Q: What does GGA-PBEsol give for Al2 P1 Sb1 (P-4m2)?
A: The calculated smallest direct gap is 0.521 eV.

Task: estimate the revPBE+D3 result for O2 Si1 (Ima2) (under biaxial strain of +1.5% in the (001) plane) (remark: doubtful: it relaxed to a cell whose proportions differ from the given one's by over 8%).
Answer: mean electron effective mass 1.21 electron masses
When O2 Si1 (amorphous) is measured, the electron mass is 0.5 m_e (film, tunnelling effective mass, thermally grown thin oxide, Fowler-Nordheim tunnelling).

Q: What does PET-OMat-S (machine-learned potential) give for ScCuZn (Cmcm)?
A: The formation energy is -0.31 eV per atom.

Task: estimate the HSE06 result for an ultrathin sheet of Mo1 Se1 Te1.
Answer: calculated band gap 1.94 eV

Q: What does r²SCAN give for thallium gallium aluminum arsenide (TlGa3AlAs5) (R3m)?
A: The volume is 24.2 Å³ per atom.

Task: estimate the GGA-PBE result for niobium nitride (NbN) (P63mc).
Answer: volume 13.3 Å³ per atom
Experimentally, NbN (Fm-3m) has a volume of 10.47 Å³/atom (diffraction).

Q: What does LDA give for B1 N1 (P-6m2)?
A: The elastic constant C33 is 41.93 GPa and the elastic constant C44 is 8.18 GPa.

Task: estimate the rev-vdW-DF2 result for tantalum niobium tungsten selenide (TaNbW2Se8) (P-6m2).
Answer: lattice constant a 3.375 Å, lattice constant c 25.98 Å, density 8.250 g/cm³ and mean distance to the nearest neighbour 2.574 Å

Task: estimate the GGA-PBE result for C1 Fe2 Si1 Sm1 (Cmcm).
Answer: volume 13.7 Å³ per atom

Q: What does LDA give for Cu2 F1 N1 (P-4m2) (remark: doubtful: it includes the strain energy of another functional's geometry)?
A: The formation energy is -0.34 eV per atom.

Q: What does revPBE give for Cr2F5 (C2/c) (-2.25% uniaxial strain along [010])?
A: The largest spin moment on one atom is 3.720 μB, the energy relative to the unstrained cell is 3.140 meV/atom and the uniaxial stress, positive in tension is -3.178 GPa.
In experiments on Cr2F5 (C2/c), the ordered moment is 3.59 μB (for Cr, the larger of two sites', assigned to Cr²⁺, at 2 K, by neutron diffraction, on a powder).

Q: What does SevenNet-l3i5 (machine-learned potential) give for In2GaPAs2 (Cm) (+2% biaxial strain in the (001) plane, other dimensions held)?
A: The lowest optical phonon at the zone centre (negative if imaginary) is 67.73 cm⁻¹.